Calculated properties

Task: estimate the HSE06 result for monoclinic MoHg$_7$Mg$_7$LiSe$_8$S$_8$ in Pm.
Answer: theoretical electronic band gap 0.83 eV

Q: What does HSE06 give for orthorhombic BeZnGe$_2$N$_4$ in Pmn2$_1$?
A: The theoretical electronic band gap is 3.85 eV.

Task: estimate the HSE06 result for TlAuTe2 in Cmcm.
Answer: theoretical electronic band gap 0.59 eV

Task: estimate the HSE06 result for trigonal Mg$_3$Li$_{15}$N$_7$ in P3m1.
Answer: theoretical electronic band gap 2.05 eV

Q: What does PBEsol give for trigonal MgSc$_2$C in P3m1?
A: The theoretical electronic band gap is 0.00 eV.

Q: What does HSE06 give for triclinic Ga$_2$InS$_4$ in P1?
A: The theoretical electronic band gap is 2.98 eV.

Q: What does r2SCAN+rVV10 give for CsTaMoSe2S2 in Pmm2 (no spin)?
A: The theoretical electronic band gap is 1.29 eV.

Q: What does HSE06+D3 give for rhombohedral ordered Bi$_2$Te$_{1.5}$Se$_{1.5}$ in R3m?
A: The theoretical electronic band gap is 0.40 eV.

Task: estimate the HSE06 result for triclinic V$_5$CrF$_{24}$ in P-1.
Answer: theoretical electronic band gap 2.75 eV

Q: What does HSE06 give for cubic YBaKH$_6$ in F-43m?
A: The theoretical electronic band gap is 3.25 eV.

Q: What does HSEsol give for rhombohedral GaLuSr$_3$O$_6$ in R-3c?
A: The theoretical electronic band gap is 5.19 eV.

Q: What does HSE06 give for triclinic Zr$_3$Ca$_2$O$_8$ in P-1?
A: The theoretical electronic band gap is 5.18 eV.

Task: estimate the HSE06 result for Zn2SiO4 in R-3.
Answer: theoretical electronic band gap 4.83 eV
Experiment gives it a band gap of 5.4 eV (willemite).

Q: What does HSE06 give for tetragonal Cu$_2$SiS$_3$ in P4$_2$/mnm?
A: The theoretical electronic band gap is 2.75 eV.
In experiments on Cu2SiS3 (Cc), the band gap is 2.56 eV (powder).

Q: What does HSE06 give for orthorhombic VRb$_2$Se$_3$ in Fmmm?
A: The theoretical electronic band gap is 2.20 eV.

Task: estimate the r2SCAN+rVV10 result for K2ScCuP2 in P-4m2.
Answer: theoretical electronic band gap 1.51 eV

Task: estimate the r2SCAN result for monoclinic ordered CaHf$_{0.5}$Zr$_{0.5}$O$_3$ in P2$_1$/c.
Answer: theoretical electronic band gap 4.77 eV

Q: What does HSE06 with spin-orbit coupling give for tetragonal AlBeHgCuTe$_4$ in I-4?
A: The theoretical electronic band gap is 1.51 eV.

Task: estimate the r2SCAN result for orthorhombic ZnCu$_7$K$_2$S$_6$ in Cmm2.
Answer: theoretical electronic band gap 0.00 eV

Task: estimate the r2SCAN+rVV10 result for monoclinic Bi$_3$SbS$_6$ in Cm.
Answer: theoretical electronic band gap 1.40 eV

Task: estimate the HSE06 result for orthorhombic ScBiSe$_3$ in Pnma.
Answer: theoretical electronic band gap 1.69 eV

Q: What does r2SCAN give for monoclinic ZrMnO$_4$ in P2/c?
A: The theoretical electronic band gap is 1.95 eV.

Task: estimate the HSE06+D3 result for trigonal Cd$_2$OF$_2$ in P-3m1.
Answer: theoretical electronic band gap 2.39 eV

Task: estimate the PBEsol result for hexagonal Sn$_2$Rh$_3$B in P6/mmm.
Answer: theoretical electronic band gap 0.00 eV